According to DFT-LDA, ScYAs2 (R-3m, #166) has a density of states within about 0.2 eV of the Fermi level of 0.137 states/eV per atom.

At the DFT (PBEsol) level, Sc3Pd2Pt (P4/mmm) shows a density of states within about 0.2 eV of the Fermi level of 0.631 states/eV per atom, a Drude plasma energy (mean over directions) of 6.409 eV, a Drude plasma energy (in the basal plane) of 6.421 eV, a Drude plasma energy (along c) of 6.385 eV, a resistivity times mean free path, ρλ (mean over directions) of 8.039 10⁻¹⁶ Ω m² and a resistivity times mean free path, ρλ (in the basal plane) of 7.956 10⁻¹⁶ Ω m².

According to DFT (r2SCAN), AlAu2Hf (P63/mmc, #194) has a density of states within about 0.2 eV of the Fermi level of 0.438 states/eV per atom.

According to HISS+SOC, ZnCaBa (I4mm, #107) has a density of states within about 0.2 eV of the Fermi level of 0.826 states/eV per atom and a mean Fermi velocity of 3.590 10⁵ m/s.

At the hybrid DFT (HSE06) level, ZrPt7 (Fm-3m) shows a density of states within about 0.2 eV of the Fermi level of 0.792 states/eV per atom.

According to DFT (r2SCAN), InSi (Cmcm, #63) has a density of states within about 0.2 eV of the Fermi level of 0.410 states/eV per atom.

At the DFT (PBEsol) level, Co2ZrP2 (I4/mmm, #139) shows a density of states within about 0.2 eV of the Fermi level of 0.481 states/eV per atom, a spin polarisation near the Fermi level of 2.85 %, a shear modulus (Hill average) of 111.8 GPa, a Young's modulus (Hill average) of 285.9 GPa, an elastic constant C11 of 372.3 GPa and an elastic constant C12 of 105.2 GPa.

According to DFT-LDA, Li7Sb (P-6m2, #187) has a density of states within about 0.2 eV of the Fermi level of 0.319 states/eV per atom.

At the DFT (r2SCAN) level, In2Ni (Fm-3m, #225) (-1% biaxial strain in the (001) plane) shows a density of states within about 0.2 eV of the Fermi level of 0.423 states/eV per atom, a mean Fermi velocity of 10.14 10⁵ m/s, an energy relative to the unstrained cell of 2.107 meV/atom and a mean in-plane stress, positive in tension of -1.720 GPa.

At the DFT (r2SCAN) level, TaSc3N4 (Cmmm, #65) shows a density of states within about 0.2 eV of the Fermi level of 0.218 states/eV per atom.

According to r2SCAN+SOC, LaPt5P (P4/mmm) has a density of states within about 0.2 eV of the Fermi level of 0.343 states/eV per atom.

At the HSE06+D3(BJ) level, ZrHfS3Te (P3m1, #156) shows a density of states within about 0.2 eV of the Fermi level of 0.155 states/eV per atom, a shear modulus (Hill average) of 29.52 GPa, a Young's modulus (Hill average) of 71.58 GPa, an elastic constant C11 of 123.6 GPa, an elastic constant C12 of 22.34 GPa and an elastic constant C13 of 12.77 GPa.

According to DFT-LDA, Ag2Zr2Ca (I4/mmm, #139) (on the lattice of CaZr2Pt2) has a density of states within about 0.2 eV of the Fermi level of 1.310 states/eV per atom.

At the GAM level, SnLaN (P4/nmm, #129) shows a density of states within about 0.2 eV of the Fermi level of 0.836 states/eV per atom.

According to hybrid DFT (HSE06), AlAgIrMg (F-43m, #216) has a density of states within about 0.2 eV of the Fermi level of 0.296 states/eV per atom, a mean Fermi velocity of 10.08 10⁵ m/s, a shear modulus (Hill average) of 46.28 GPa, a Young's modulus (Hill average) of 125.0 GPa, an elastic constant C11 of 168.9 GPa and an elastic constant C12 of 125.2 GPa.

At the DFT (r2SCAN) level, Zn3Si5 (R-3m, #166) shows a density of states within about 0.2 eV of the Fermi level of 0.330 states/eV per atom.

At the DFT (r2SCAN) level, GeSi4C5 (Cm, #8) shows a density of states within about 0.2 eV of the Fermi level of 0.115 states/eV per atom.

According to r2SCAN+SOC, Cd2YCa (Fm-3m, #225) has a density of states within about 0.2 eV of the Fermi level of 0.553 states/eV per atom and a mean Fermi velocity of 6.019 10⁵ m/s.

At the DFT (r2SCAN) level, In4AuNi3 (Im-3m, #229) shows a density of states within about 0.2 eV of the Fermi level of 0.361 states/eV per atom.

At the WC level, Ru2Ti (P-6m2, #187) (on the lattice of MoRu2) shows a density of states within about 0.2 eV of the Fermi level of 1.111 states/eV per atom.

At the DFT-LDA level, CuScHf (P4/nmm, #129) shows a density of states within about 0.2 eV of the Fermi level of 1.274 states/eV per atom.

According to hybrid DFT (HSE06), W2Nb (Cmcm) (-2.4% biaxial strain in the (100) plane) has a density of states within about 0.2 eV of the Fermi level of 0.347 states/eV per atom, an energy relative to the unstrained cell of 32.91 meV/atom and a mean in-plane stress, positive in tension of -14.02 GPa.

At the hybrid DFT (HSE06) level, YMg2Si2 (P4/mmm, #123) (+1.6% biaxial strain in the (001) plane) shows a density of states within about 0.2 eV of the Fermi level of 0.263 states/eV per atom, an energy relative to the unstrained cell of 5.493 meV/atom and a mean in-plane stress, positive in tension of 2.673 GPa.

At the DFT-LDA level, YNiHgGe2 (I-4m2) (on the lattice of YNiHgSi2) shows a density of states within about 0.2 eV of the Fermi level of 0.231 states/eV per atom.

According to r2SCAN+rVV10, Co3Fe2Mn (P4/mmm, #123) (+1.2% biaxial strain in the (110) plane) has a density of states within about 0.2 eV of the Fermi level of 0.199 states/eV per atom, a spin polarisation near the Fermi level of 46.58 %, a largest spin moment on one atom of 3.394 μB, an energy relative to the unstrained cell of 4.441 meV/atom and a mean in-plane stress, positive in tension of 5.069 GPa.

According to HSE12s, AlB2-type ScB2 (P6/mmm) (+0.8% biaxial strain in the (0001) plane) has a density of states within about 0.2 eV of the Fermi level of 0.224 states/eV per atom, a mean Fermi velocity of 7.315 10⁵ m/s, an energy relative to the unstrained cell of 2.263 meV/atom and a mean in-plane stress, positive in tension of 4.498 GPa.

According to hybrid DFT (HSE06), NiVBaP2 (I-4m2, #119) (-0.8% biaxial strain in the (110) plane) has a density of states within about 0.2 eV of the Fermi level of 0.149 states/eV per atom, a spin polarisation near the Fermi level of 71.42 % and a largest spin moment on one atom of 1.604 μB.

At the DFT (PBEsol) level, InAl3N2As2 (P3m1) (on the lattice of GaAl3N2As2) shows a density of states within about 0.2 eV of the Fermi level of 0.104 states/eV per atom.

According to DFT (PBEsol), AlB2-type CrB2 (P6/mmm) (+2.25% biaxial strain in the (11-20) plane, other dimensions held) has a density of states within about 0.2 eV of the Fermi level of 0.892 states/eV per atom, a mean Fermi velocity of 2.524 10⁵ m/s, a spin polarisation near the Fermi level of 54.89 %, a largest spin moment on one atom of 0.847 μB, an energy relative to the unstrained cell of 13.41 meV/atom and a mean in-plane stress, positive in tension of 12.13 GPa. Measurements on unstrained CrB2 (hexagonal C32 (AlB2-type), P6/mmm) find an ordered moment of 0.5 μB (single crystal, for Cr, neutron scattering).

According to rSCAN, MoP4 (C2/m, #12) has a density of states within about 0.2 eV of the Fermi level of 0.293 states/eV per atom.

At the r2SCAN+SOC level, TaMoSiC3 (P3m1) shows a density of states within about 0.2 eV of the Fermi level of 0.472 states/eV per atom.

According to hybrid DFT (HSE06), MoTaSi (Fmmm, #69) has a density of states within about 0.2 eV of the Fermi level of 0.602 states/eV per atom.